Calculated properties

## MgAlAsTe (R3m), (11-20) surface
r2SCAN+rVV10 results
surface energy: 0.56 J/m2

## BaCa₂O₃ (#164), Ag-for-Ca substitution
r2SCAN, against HSE06's band edges results
defect's donor level, below the conduction-band bottom: 2.65 eV
defect's acceptor level, above the valence-band top: 1.51 eV
defect's deepest level, from the nearer band edge: 1.51 eV

## MnSnI₄ (#13)
r2SCAN+rVV10 results
bulk modulus: 17 GPa

## CsCl-type GdAl
r2SCAN results
largest atomic moment: 7.28 μB
magnetisation: 0.00 T
size of the spin polarisation at Fermi level: 0.00 %
lead of parallel spins over the best other order: -57 meV per magnetic atom

## tau-Ta₂Co₂₁B₆
r2SCAN results
volume: 9.8 Å³/atom

## BaPt₂Al (#59), (001) surface plane
PET-MAD results
adsorption energy of whole H2O by a learned potential, which relaxed the structures: -1.00 eV

## Ca₃C₃Br₂ (#63)
HSE06 results
computed band gap: 1.97 eV

## gratonite (Pb₉As₄S₁₅)
r2SCAN+rVV10 results
density: 6.17 g/cm³
energy above competing phases: 3 meV/atom
cohesive energy: 3.58 eV/atom
measured: density 6.2 g/cm³ (gratonite)

## Th3AsN3 (R-3)
r2SCAN results
net moment: 0.00 μB/atom

## SrMnO₂I (#63)
a search for hops corrected in HSE06 (with a learned potential, which alone relaxed some or all structures) results
remark: here with no correction for the supercell's size
migration barrier for O by vacancies along the easiest path, by HSE06: 1.55 eV

## Zr₃CN₂ (#164)
HSE06 results
computed band gap: 0.00 eV

## Ta₇Nb₅ (#65), (201) surface plane
r2SCAN results
remark: on (201), next to Ta
barrier to splitting adsorbed H2O in r2SCAN: 0.22 eV
energy of H2O's fragments side by side in r2SCAN: -3.25 eV
transition-state energy for splitting H2O in r2SCAN: -0.566 eV

## ScZr4N5 (I4/m)
RPBE results
adsorption energy of H by RPBE: -0.01 eV
adsorption energy of OH by RPBE: -1.299 eV
adsorption energy of H less that of OH by RPBE: 1.29 eV

## Ru₅PtGa₆ (#71), (001) surface plane
RPBE results
surface energy: 1.43 J/m2

## MgZr₂N₃ (#12), slab: large
RPBE results
adsorption energy of CO by RPBE: -0.246 eV

## 6H-BaRuO₃
r2SCAN results
net moment: 0.40 μB/atom
measured: BaRuO3 (3C cubic perovskite, Pm-3m): saturation moment per atom 0.16 μB

## Nb3Sb (Pm-3n)
r2SCAN results
energy of formation: -0.36 eV/atom

## Pt₂CuB (#63)
r2SCAN results
density: 15.55 g/cm³
energy above competing phases: -13 meV/atom
cohesive energy: 5.62 eV/atom
states at Fermi level: 0.25 per eV per atom

## Ta2PdSe6 (C2/m)
r2SCAN+rVV10 results
density: 7.79 g/cm³
energy above competing phases: -14 meV/atom
cohesive energy: 4.93 eV/atom
states at Fermi level: 0.14 per eV per atom

## CuAlGeTe4 (I-4)
r2SCAN+rVV10 results
net moment: 0.00 μB/atom

## LiNbO3-type ZnSnO₃, temperature: 300, carriers: electrons, doping: 19
AMSET in r2SCAN with spin-orbit coupling results
mobility of electrons at 300 K by AMSET: 194 cm²/(V s)
Seebeck coefficient with 10¹⁹ electrons per cm³ at 300 K by AMSET: -103 μV/K
peak power factor with electrons at 300 K by AMSET: 3.2 μW/(cm K²)
measured: ZnSnO3 (phase not stated): electron mobility 15 cm²/(V s) (film, 1e+20 carriers per cm³, Hall mobility, approximate value)

## Sc₅Sb₄S (#166)
r2SCAN+rVV10 results
density: 5.25 g/cm³
energy above competing phases: 42 meV/atom
cohesive energy: 4.83 eV/atom
states at Fermi level: 0.25 per eV per atom

## ordered BaZr₀.₇₅Ti₀.₂₅O₃ (#107)
r2SCAN results
computed band gap: 3.10 eV

## Ti3O5 (C2/m)
r2SCAN+rVV10 results
density: 4.32 g/cm³
energy above competing phases: 15 meV/atom
cohesive energy: 6.91 eV/atom
states at Fermi level: 0.26 per eV per atom
measured: density 4.24 g/cm³ (298 K), cohesive energy 6.5978 eV per atom (monoclinic, 0 K)

## LiNb₂CS₂ (#156), NSP calculation
r2SCAN results
energy of formation: -1.16 eV/atom

## Na₃SmBr₆ (#146)
r2SCAN results
shear modulus: 8 GPa
Young's modulus: 21 GPa

## Er2ZnS4 (Pnma)
r2SCAN+rVV10 results
energy of formation: -1.99 eV/atom

## LaC₂IO₆ (#15)
r2SCAN+rVV10 results
hole self-trapping energy: 0.421 eV
depth of the self-trapped hole's level: 1.09 eV

## ordered Hg₀.₅Cd₀.₅Te₀.₅Se₀.₅ (#160)
derived from HSE06, and from the study of doping limits (r2SCAN+rVV10, against HSE06's band edges) results
span between the two doping limits: 1.28 eV

## HfZrN2 (R-3m), temperature: 1600
PET-MAD, by classical dynamics at 300 K results
linear thermal expansion at 300 K in dynamics under a universal potential: 9.3 10⁻⁶/K

## Ta3Nb2 (I4/mmm)
optB86b-vdW results
net moment: 0.00 μB/atom

## SrZn₂N₂ (#164)
r2SCAN results
net moment: 0.00 μB/atom